First-principles data

PW91 gives InAlP2 [P-4m2] ((001) in-plane biaxial strain of -0.8%) (remark: without LO-TO splitting) a top zone-centre optical mode of 412 1/cm. GFN1-xTB (tight binding) predicts that beta-silicon nitride (-0.8% strain applied along the [0001] axis) has a cell volume per atom of 11 A^3/atom. Experimentally, unstrained Si3N4 (P63/m) has a volume of 10.39 Å³/atom (150 K, diffraction). PBE gives a 2D sheet of GST124 (remark: doubtful) a CBM depth below vacuum of 4.6 eV. PET-OMat-S (machine-learned potential) gives CoNiSb6 [C2/m] (+1% biaxial strain in the (001) plane) an energy relative to the unstrained structure of 2.190 meV per atom and a mean in-plane normal stress in the tension-positive convention of 1.437 GPa. PBE gives Mg3Cu3P4 [P-43m] a formation energy from the elements of -0.2 eV per atom. LDA gives Zr4S3Se3Te2 [Pm] a cell volume per atom of 24 A^3/atom. PBE gives HfGeSi2Se8 [P3m1] a cell volume per atom of 50 A^3/atom. MACE-MPA-0 (machine-learned potential) gives HfTa2Nb2N5 [I4mm] an arithmetic mean of the Voigt and Reuss shear moduli of 110.8 GPa, an E_Hill of 299.4 GPa, an elastic stiffness c11 of 503.0 GPa, an elastic stiffness c12 of 327.6 GPa, an elastic stiffness c13 of 231.8 GPa and an elastic stiffness c33 of 452.4 GPa. LDA predicts that SbB5P6 [Amm2] has an average DOS within approximately ±0.4 eV of the Fermi level of 0.281 states/eV per atom. HSEsol gives titanium orthosilicate [P-6m2] (+3% strain applied along the [1-100] axis) a calculated direct gap E_g,dir of 5.720 eV. PBE predicts that wurtzite GaN [P63mc] has a compression modulus of 176 GPa. In the lab, GaN (P63mc) shows a bulk modulus of 210 GPa (isotropic average of measured elastic constants). SCAN predicts that thortveitite-type manganese pyrovanadate ((100) in-plane biaxial strain of +3%) has a maximum site-projected spin moment of 4.284 Bohr magnetons. Measurements on unstrained Mn2V2O7 (alpha, triclinic, P-1) find an ordered moment of 5.19 μB (single crystal, for Mn, 4 K, single-crystal neutron diffraction refinement). PBEsol predicts that a 2D sheet of NiBi2Te4 has a calculated bandgap energy of 0.0 eV. PBEsol gives Ga6N5P [P3m1] ((0001) in-plane biaxial strain of +2%) a strain along the (0001) plane normal of -0.951 %. mBJ predicts that 24R-silicon carbide ((0001) in-plane biaxial strain of +2%) has a hole eff. mass (directional harmonic avg.) of 0.525 m_0. In experiments on SiC (6H, P63mc), the hole mass is 1 m_e (p-type, Hall measurements). PBE0@PBE gives LiTl2InF6 [Fm-3m] a calculated direct gap E_g,dir of 6.021 eV.